First-principles data

- Ni4VHf (Pmmn, No. 59): LDA volume 12.1 Å³/atom
- Ge3SeTe2 (I4/mmm): revTPSS volume 24.0 Å³/atom
- NaGe6 (Cmcm, No. 63): HSE volume 22.4 Å³/atom
- InSr8N4 (R-3m, No. 166): PET-OMat-S (machine-learned potential) volume 32.1 Å³/atom
- Sc3LuLi4Te8 (C2/m, No. 12): PET-OMat-S (machine-learned potential) volume 26.3 Å³/atom
- CsCl-type CoSi (Pm-3m), -1% uniaxial strain along [111]: r²SCAN volume 10.6 Å³/atom
- WSe2 (tungsten(IV) selenide) (P-6m2, No. 187), (0001)-plane biaxial strain: +3%: rev-vdW-DF2 volume 22.3 Å³/atom [measured: unstrained WSe2 (P63/mmc): volume 20.15 Å³/atom (diffraction)]
- AuLiRb2H6 (I4/mmm, No. 139), -1% strain applied along the [100] axis: PET-OMat-S (machine-learned potential) volume 16.6 Å³/atom
- CuY4SeS2 (P2/m, No. 10): TM volume 21.9 Å³/atom
- LaScAl2O6 (P4/mmm), at 3 GPa: GGA-PBEsol volume 10.0 Å³/atom
- Mn3Zr2Hf (P-3m1, No. 164), non-spin-polarized: GGA-PBEsol volume 15.4 Å³/atom
- vacancy-ordered double perovskite cesium hexaiodotellurate: GGA-PBEsol volume 43.4 Å³/atom